We ran DFT-PBE on tetragonal KAg₂BN₂ (space group I4/mmm) and found that its volume is 15 Å³ per atom.
We ran SevenNet-0 (machine-learned potential) on pyrochlore Lu2Zr2O7 (space group Fd-3m) and found that its volume is 13 Å³ per atom.
When monoclinic TiWO₅ (space group Pm) (at a pressure of 5 GPa) is calculated with DFT-PBEsol, the volume is 11 Å³ per atom.
When monoclinic Ag₄CuNiSn₂ (space group Pm) is calculated with PET-OMat-S (machine-learned potential), the volume is 18 Å³ per atom.
When Ge2SiN4 (space group P21/m) (-2.4% biaxial strain in the (010) plane) is calculated with DFT-PBE, the volume is 12 Å³ per atom.
When MgFe2O4 (P4122) is measured, the volume is 9.98 Å³/atom (diffraction). We ran DFT-PBE on tetragonal magnesium ferrite (space group I4₁/amd) and found that its volume is 11 Å³ per atom.
We ran DFT-PBEsol on monoclinic SnCdZn₂O₄ (space group Pm) and found that its volume is 14 Å³ per atom.
When trigonal ordered Ga₀.₃₇₅Al₀.₆₂₅N (space group P3m1) (P3m1-type order, 12% pairs of dissimilar atoms) is calculated with SevenNet-0 (machine-learned potential), the volume is 11 Å³ per atom.
When trigonal ordered Ga₀.₅Al₀.₅N (space group P3m1) ((0001) plane strained biaxially by +0.8%) is calculated with DFT-PBEsol, the volume is 11 Å³ per atom.
When hexagonal ScFe₃Mn₃Sn₆ (space group P6mm) ((0001) plane strained biaxially by +1.5%) is calculated with DFT-PBE, the volume is 18 Å³ per atom.
We ran r2SCAN+D3(BJ) on orthorhombic SiWO₄ (space group Cmmm) and found that its volume is 9 Å³ per atom.
We ran DFT-PBEsol on NiGaSn (space group I4mm) and found that its volume is 17 Å³ per atom.
We ran DFT-PBEsol on monoclinic Nb₂W₂Mo (space group C2/m) and found that its volume is 16 Å³ per atom.
We ran MACE-MPA-0 (machine-learned potential) on orthorhombic CoPtSi₂ (space group Pmc2₁) ((001) plane strained biaxially by +0.75%) and found that its volume is 14 Å³ per atom.
In the lab, Ca2NH (Fd-3m) shows a volume of 16.28 Å³/atom (293 K, diffraction). We ran PET-MAD-S 1.6+D3(BJ) (machine-learned potential) on trigonal dicalcium nitride hydride (space group P-3m1) and found that its volume is 16 Å³ per atom.
We ran GFN1-xTB (tight binding) on monoclinic ordered In₀.₂₅Ga₀.₇₅P (space group Cm) ((100) plane strained biaxially by +3.6%) and found that its volume is 24 Å³ per atom.